First-principles data

Crystal & Space group & System & experiment & Theory & Remark & Result \\
\hline
hexagonal WSiC2 & P63mc & - & - & PBE & - & density of electronic states g(E) within roughly 0.2 eV on either side of the Fermi level 0.461 states/eV per atom \\
NbTi2VSi4 & Pmm2 & - & - & LAK & doubtful: it includes the strain energy of another functional's geometry & formation energy from the elements -0.31 eV atom⁻¹ \\
monoclinic SiO2 & C2/c & -3% axial strain in the [010] direction & unstrained SiO2 (amorphous, vitreous silica): static permittivity 4 & PBEsol & - & low-frequency dielectric constant 4.2 \\
MnBi2Se4 & - & two-dimensional crystal & - & HSE06 & - & conduction band minimum below the vacuum level 4.29 eV \\
rhombohedral SbI3 & R-3 & - & band gap 2.2 eV & MS2 & - & calculated smallest direct gap 2.134 eV \\
B3AlP4 & P-4m2 & - & - & PBEsol & - & a-axis length 3.321 Å; c lattice constant 9.786 Å; theoretical density 2.820 g cm⁻³; average nearest-neighbor distance ⟨dNN⟩ 2.029 Å \\
rhombohedral Hg2BiCl & R3m & - & - & MACE-MPA-0 (machine-learned potential) & - & formation energy from the elements -0.17 eV atom⁻¹ \\
tetragonal CoPd2NiAl4 & I4mm & - & - & optB88-vdW & - & density of electronic states g(E) within roughly 0.2 eV on either side of the Fermi level 0.517 states/eV per atom; spin polarization near the Fermi level -7.37 %; largest local magnetic moment (spin contribution) 0.340 Bohr magnetons \\
Ge2SbScSe5 & - & two-dimensional crystal, -1% in-plane biaxial strain & - & PET-OMAD-S (machine-learned potential) & - & elastic strain energy 1.222 meV per atom; average in-plane stress (tensile positive) -1.343 N/m \\
Fe3Sn & Fm-3m & spins alternating (110) planes & - & PBEsol & - & theoretical density 9.164 g cm⁻³; average nearest-neighbor distance ⟨dNN⟩ 2.516 Å \\
tetragonal NbAs & I41md & - & Debye temperature 450 K (Weyl semimetal phase, single crystal, calorimetric, thermal relaxation calorimetry) & AM05 & - & C44 92.37 GPa; polycrystalline Poisson's ratio ν (Hill average) 0.271; polycrystalline longitudinal sound velocity 6.148 km s⁻¹; polycrystalline transverse sound velocity 3.444 km s⁻¹; Debye characteristic temperature from elastic data 441.3 K \\
Ni2In-type Rb2S & P63/mmc & - & - & GW (G₀W₀@PBE) & - & calculated band gap 3.64 eV \\
MnFe2Ni & C2/m & -1% biaxial strain in the (001) plane & - & MEAM (force field) & - & elastic strain energy 1.461 meV per atom; half-trace of the in-plane stress tensor (compression negative) -2.037 GPa \\
monoclinic GeHf5N8 & Pm & - & - & PBEsol & - & Debye characteristic temperature from elastic data 311.5 K \\
cubic IrCoAl2 & Fm-3m & - & - & LDA & - & formation energy from the elements -0.83 eV atom⁻¹ \\
trigonal ScLuO3 & P3m1 & ε_biax = +2.4% in the (0001) plane & - & SevenNet-0 (machine-learned potential) & - & elastic strain energy 11.11 meV per atom; half-trace of the in-plane stress tensor (compression negative) 6.043 GPa \\